How well do first-principles methods describe EuNiIn2 (Cmcm)?

Volume. Calculations give 22.11 Å³/atom with r²SCAN and 22.57 Å³/atom with PBE. Experiment gives 22.41 Å³/atom (diffraction).